Simulation summary

With HSE06+D3(BJ)-ATM, we obtain for CuGaSeTe (space group I212121) a computed band-gap energy of 1.26 eV. Experimentally, CuGaSeTe (I-42d) has a band gap of 1.5 eV (film, optical transmittance and reflectance).
With HSE06@PBE, we obtain for α-lithium antimonide (on the lattice of Li3Bi) a computed band-gap energy of 1.06 eV. As measured, Li3Sb (hexagonal, P63/mmc) has a band gap of 1.0 eV (n-type photocathode).
Calculations on Cu1 Li2 Sb1 (space group Fm-3m) with HSEsol yield a computed band-gap energy of 0.00 eV.
With PBE+D2, we obtain for ordered Mg$_{0.75}$Zn$_{0.25}$O (space group P4/mmm) a computed band-gap energy of 2.47 eV.
With rVV10, we obtain for I1 Sb1 Ti1 (space group P3m1) (at 1 GPa) (remark: doubtful: the gap is so narrow that the bands may be crossed or inverted) a computed band-gap energy of 0.07 eV.
Calculations on rock-salt LaN (space group Fm-3m) with DFT-r2SCAN (remark: doubtful: the k-points may have missed a band edge, or a crossing of bands) yield a computed band-gap energy of 0.30 eV.
Calculations on ordered ZnS$_{0.5}$Se$_{0.5}$ (space group P-4m2) (+2.4% biaxial strain in the (110) plane) with PBEsol+U yield a computed band-gap energy of 1.94 eV.
Calculations on Ge2 Sc2 Se5 (space group P-3m1) with DFT-PBE yield a computed band-gap energy of 0.77 eV.
With DFT-PBEsol, we obtain for YSc3AlInN6 (space group Pmm2) (+1.6% uniaxial strain along [100], other dimensions held) a computed band-gap energy of 0.76 eV.
With TPSS, we obtain for TiO2(B) (space group C2/m) a computed band-gap energy of 2.86 eV. Experiment gives it a band gap of 3.0 eV (TiO2 (B), n-type).
With DFT-PBEsol, we obtain for Ga1 Se4 V1 (space group Cmmm) a computed band-gap energy of 0.00 eV.
Calculations on Hf2WTiO8 (space group C2/m) (+0.8% biaxial strain in the (010) plane) with DFT-PBEsol yield a computed band-gap energy of 0.00 eV.
Calculations on silica (space group P6$_4$22) with DFT (LDA) yield a computed band-gap energy of 5.44 eV. Experimentally, SiO2 (quartz, P3121) has a band gap of 9.0 eV (approximate).
Calculations on HfZr2NbN4 (space group R3m) (-1.5% uniaxial strain along [0001]) with DFT-r2SCAN yield a computed band-gap energy of 0.00 eV.
With DFT-HSE06, we obtain for sodium iodide (space group Fm-3m) (at 3 GPa) a computed band-gap energy of 5.12 eV. In experiments on NaI (rock salt, Fm-3m) at ambient pressure, the band gap is 5.9 eV (mostly low-temperature values).
Calculations on a free-standing 2D crystal of indium monoselenide (+1.5% biaxial strain in its plane) with HSE06@PBE yield a computed band-gap energy of 2.10 eV.
With DFT-PBE, we obtain for Nb2 Ru3 Ta1 (space group P4/mmm) (-3.6% biaxial strain in the (100) plane) a computed band-gap energy of 0.00 eV.
With PBEsol+D3, we obtain for ordered Hg$_{0.25}$Zn$_{0.75}$S$_{0.5}$Te$_{0.5}$ (space group P3m1) (-1% biaxial strain in the (0001) plane) (remark: doubtful: the gap is so narrow that the bands may be crossed or inverted) a computed band-gap energy of 0.14 eV.
Calculations on Cd1 Mn1 S1 Se1 (space group Cm) (+3.6% shear strain between [010] and [001]) with DFT-PBEsol yield a computed band-gap energy of 0.86 eV.
Calculations on As1 Bi1 K4 Zn1 (space group R3m) (+1% biaxial strain in the (10-10) plane, other dimensions held) with DFT-PBE yield a computed band-gap energy of 0.46 eV.
With HSE06@PBE, we obtain for rock-salt potassium fluoride (at 2.5 GPa) a computed band-gap energy of 8.69 eV. When KF (rock-salt, Fm-3m) at ambient pressure is measured, the band gap is 11.0 eV (approximate).
Calculations on Ge4 Si7 Sn1 (space group Cm) (+1.5% uniaxial strain along [010]) with mBJ yield a computed band-gap energy of 0.82 eV.
Calculations on rutile hafnia (space group P4$_2$/mnm) with RPBE yield a computed band-gap energy of 3.89 eV. In experiments on HfO2 (phase not stated), the band gap is 6.0 eV.
With HSE06@PBE, we obtain for ordered In$_{0.5}$Al$_{0.5}$P$_{0.5}$As$_{0.5}$ (space group Pmm2) (-3% biaxial strain in the (001) plane) a computed band-gap energy of 1.51 eV.
With PBE+D3(BJ), we obtain for cesium magnesium fluoride (space group Pm-3m) a computed band-gap energy of 6.82 eV.
Calculations on cubic barium zirconate (-2% uniaxial strain along [111]) with DFT-PBEsol yield a computed band-gap energy of 3.01 eV. Measurements on unstrained BaZrO3 (Pm-3m) find a band gap of 4.97 eV (powder, 295 K, diffuse reflectance).
With DFT-PBEsol, we obtain for ordered Ge$_{0.25}$Si$_{0.75}$O$_2$ (space group Pmmm) (-1% uniaxial strain along [001]) a computed band-gap energy of 3.99 eV.
Calculations on β-silicon nitride with DFT (LDA) yield a computed band-gap energy of 4.14 eV. In experiments on Si3N4 (amorphous), the band gap is 5.0 eV (stoichiometric).
Calculations on La1 O1 S1 (space group Cmce) with DFT (LDA) yield a computed band-gap energy of 1.39 eV. Experiment gives it an optical gap of 2.56 eV (the onset of absorption within the sulphur pairs, at an unstated temperature, by diffuse reflectance, on a powder).
With revTPSS, we obtain for Ga2AsSb (space group R3m) (on the lattice of In2AsSb) a computed band-gap energy of 0.00 eV. When unstrained GaAs0.5Sb0.5 (alloy, F-43m) is measured, the band gap is 0.81 eV.
Calculations on As1 Ga1 La1 (space group I-4m2) (-2% biaxial strain in the (100) plane) with DFT-PBEsol yield a computed band-gap energy of 0.00 eV.
With DFT-PBEsol, we obtain for As4 Sn3 (space group P-43m) a computed band-gap energy of 0.47 eV.